Calculated properties

Q: What does TASK give for wurtzite CdTe (P6<sub>3</sub>mc) (+1.5% shear strain between [11-20] and [1-100])?
A: The calculated E<sub>gap</sub> is 1.93 eV.
Experiment gives CdTe (P63mc) a band gap of 1.47 eV (film, UV-Vis absorption).

Q: What does HSE give for YMnRuGe2 (F222)?
A: The calculated E<sub>gap</sub> is 0.00 eV.

Q: What does LDA (VWN) give for intermetallic HfPdCuIn (F-43m) (+4.5% biaxial strain in the (110) plane)?
A: The calculated E<sub>gap</sub> is 0.00 eV.

Q: What does GW (G₀W₀@HSE06) give for intermetallic ZrAuIn (F-43m)?
A: The calculated E<sub>gap</sub> is 0.68 eV.

Task: estimate the HSE result for Sr<sub>2</sub>PtCuAs<sub>2</sub> (strontium platinum copper arsenide) (P-6m2).
Answer: calculated E<sub>gap</sub> 0.00 eV

Task: estimate the EV93 result for β-Ge<sub>3</sub>N<sub>4</sub> (P6<sub>3</sub>/m) (+1.2% shear strain between [1-100] and [11-20]).
Answer: calculated E<sub>gap</sub> 2.56 eV

Task: estimate the r2SCAN+D3(BJ)-ATM result for GaInCu<sub>2</sub>Se<sub>2</sub>S<sub>2</sub> (Fmm2) (-0.75% uniaxial strain along [010]).
Answer: calculated E<sub>gap</sub> 0.41 eV
Experiment gives GaInCu2Se2S2 (alloy, I-42d) a band gap of 1.56 eV (nanostructure, 295 K, optical absorption).

Q: What does HSE12s give for intermetallic Ir<sub>3</sub>Rh (Pm-3m)?
A: The calculated E<sub>gap</sub> is 0.00 eV.

Q: What does HSE give for ordered Mg<sub>0.4</sub>Hg<sub>0.6</sub>S (R-3m)?
A: The calculated E<sub>gap</sub> is 0.00 eV.

Q: What does WC give for Ba3MgN (Pm-3m)?
A: The calculated E<sub>gap</sub> is 0.00 eV.

Task: estimate the HSE result for Hg<sub>2</sub>Ag<sub>4</sub>Si<sub>2</sub>Te<sub>5</sub>Se<sub>3</sub> (P1).
Answer: calculated E<sub>gap</sub> 1.11 eV

Q: What does HSE give for LiPtF<sub>6</sub> (lithium platinum fluoride) (R-3)?
A: The calculated E<sub>gap</sub> is 0.00 eV.

Task: estimate the HSE result for Ca<sub>2</sub>SnO<sub>4</sub> (calcium tin oxide) (Pbam).
Answer: calculated E<sub>gap</sub> 4.55 eV
Experimentally, it has a band gap of 5.05 eV.

Task: estimate the GGA-PBEsol result for Ti2RuNiAl2 (P-6m2).
Answer: calculated E<sub>gap</sub> 0.00 eV

Q: What does r2SCAN+SOC give for CeScSi (cerium scandium silicide) (I4/mmm) (-3% biaxial strain in the (001) plane)?
A: The calculated E<sub>gap</sub> is 0.00 eV.

Task: estimate the GGA-PBEsol result for AgBO<sub>2</sub> (Cc).
Answer: calculated E<sub>gap</sub> 1.36 eV